## chalcopyrite lithium indium ditelluride in I-42d, #122
Boltzmann equation in r2SCAN results
relative coherence contribution to the lattice thermal conductivity at 300 K (BTE, r2SCAN): 1.30 %
lattice thermal conductivity anisotropy ratio κ_max/κ_min at 300 K (BTE, r2SCAN): 1.38
smallest eigenvalue of the κ_L tensor at 300 K (r2SCAN-BTE): 4.63 W/m-K
⟨Γ/ω⟩ (phonon BTE, r2SCAN, 300 K): 1.28 %
κ_l,avg at T = 300 K (r²SCAN): 5.21 W/m-K

## CuHgTeI in Pna21, #33, element: Cu
DFT (r2SCAN) results
lowest r2SCAN phonon frequency among zone-center optical and cell-doubling modes: 13 cm^-1

## CsCl-type MgAg
DFT (r2SCAN) results
V/N: 18 Å³ per atom
expt.: volume 16.85 Å³/atom (diffraction)

## Ba8Zr3Sb4O24 in I4/mmm, #139
MPB, on r2SCAN with the gap of HSE06 results
smallest centre-to-centre separation of a waveguide pair at λ = 633 nm: 1162 nm

## ordered In0.75Ga0.25N in Cm, #8
an independent-particle absorption spectrum (r2SCAN, shifted to HSE06's gap) results
maximum theoretical power conversion efficiency (PCE) of a solar absorber layer 50 nm thick: 14.7 %
computed absorption onset offset E_onset − E_g: 0.06 eV

## Sr-åkermanite (distrontium magnesium disilicate) in P-421m, #113, (201) face
DFT (r2SCAN) results
surface formation energy: 1.2 J/m2

## Tb3Co2Ge3 in Cmcm, #63, wavelength: 633, thickness: 10
DFT (r2SCAN) results
yellowness (b*): -1
chroma √(a*² + b*²): 2
flat-surface solar absorptance: 51 %
T_vis (daylight, 10 nm thick film): 32 %
width of the energy window where the principal components of Re ε differ in sign: 0.00 eV
polarised reflectance contrast ΔR at 633 nm: 4 points

## Y2Cu2Si3 in Cmcm, #63
DFT (r2SCAN) results
ρ: 5.26 g/cm^3
formation energy ΔE_cp relative to the most competing phases: 47 meV atom⁻¹
cohesive energy of the solid: 4.98 eV atom⁻¹
D(E_F): 0.33 per eV per atom

## Cu4HfSe4 in I-42m, #121
DFT (r2SCAN) results
computed bandgap energy: 1.5 eV

## Mn3Ga2Al in Cmmm
DFT (r2SCAN) results
ρ: 6.52 g/cm^3
formation energy ΔE_cp relative to the most competing phases: -1 meV atom⁻¹
cohesive energy of the solid: 3.43 eV atom⁻¹
D(E_F): 0.34 per eV per atom

## Sc3Se3S in I4132, #214, (100) face
DFT (r2SCAN) results
surface formation energy: 0.5 J/m2

## YCo2B2C in I4/mmm, #139, (001) face, non-spin-polarized
DFT (PBEsol) results
surface formation energy: 2.2 J/m2